First-principles data

TiZrSnS6 [Cm] (-1.6% biaxial strain in the (001) plane) was studied in optB88-vdW, where its calculated energy band gap equals 0.44 eV.
SrSb2Sc2O7 [R32] was studied in DD-r²SCANH, where its calculated energy band gap equals 5.66 eV.
Within r²SCAN, AlBN2 [P3m1] (+4.5% shear, axes [11-20] and [1-100]) is found to have a calculated energy band gap of 4.71 eV.
TiCd2 [P4/nmm] (on the lattice of TiAg2) was studied in vdW-DF-C09, where its calculated energy band gap equals 0.00 eV.
Within HSE, In4BAs2PSb2 [Cm] (-2.4% equibiaxial strain in (001), other strain components zero) is found to have a calculated energy band gap of 0.57 eV.
Cu2SnSTeSe [P2_1] was studied in HSE, where its calculated energy band gap equals 0.44 eV.
ordered PtGeTe0.5S0.5 [P2_1] (at 5 GPa) was studied in HSE, where its calculated energy band gap equals 0.76 eV.
Ag2HfI6 [R-3] (in the unit cell of Na2HfI6) was studied in TASK, where its calculated energy band gap equals 2.30 eV.
BaY2O4 [Fd-3m] was studied in HSE, where its calculated energy band gap equals 4.84 eV.
Within GGA-PBEsol, La2CuOsSi6 [Amm2] is found to have a calculated energy band gap of 0.00 eV.
InAl3As2SbP [Pm] (on the lattice of InGa3As2SbP) was studied in r²SCAN+rVV10, where its calculated energy band gap equals 0.96 eV.
Within TASK, DyMn2O6 [P-31m] is found to have a calculated energy band gap of 0.45 eV.
Sr2NCl [R-3m] was studied in HSE, where its calculated energy band gap equals 2.93 eV.
Within HSE, ordered Ga0.2Al0.8As0.8Sb0.2 [Imm2] (in the unit cell of InAl4As4Sb) is found to have a calculated energy band gap of 1.63 eV.
MoGaO3 [P2_1/m] was studied in LDA (remark: not the ground state), where its calculated energy band gap equals 0.00 eV.
Within LAK, WVSiGe3 [Amm2] is found to have a calculated energy band gap of 0.00 eV.
AlNbO4 [Cmmm] (-1.5% uniaxial strain along [100]) was studied in GGA-PBEsol, where its calculated energy band gap equals 1.48 eV.
ordered InAs0.75Sb0.25 [R3m] (-1.5% (0001) biaxial strain) was studied in HSE, where its calculated energy band gap equals 0.00 eV.
Within HSE, In2AlNAs2 [I-4m2] (+0.5% (001) biaxial strain) is found to have a calculated energy band gap of 0.15 eV.
Within HSE, LaCuPdIn [R3m] (in the unit cell of LaPtPdIn) is found to have a calculated energy band gap of 0.00 eV.
K2Na2ZrSe4 [C2/m] was studied in HSE, where its calculated energy band gap equals 1.83 eV.
In experiments on La4Ti3O12 (R-3), the band gap is 3.95 eV (powder, diffuse reflectance onset). Within HISS, La4Ti3O12 [R-3] is found to have a calculated energy band gap of 5.31 eV.
In experiments on unstrained MgSe (zinc blende, F-43m), the band gap is 4.05 eV (300 K). NaCl-type MgSe (+4.5% (110) biaxial strain) was studied in M06-HF, where its calculated energy band gap equals 6.92 eV.
Within HSE12, Ti3C2Ga MAX phase is found to have a calculated energy band gap of 0.00 eV.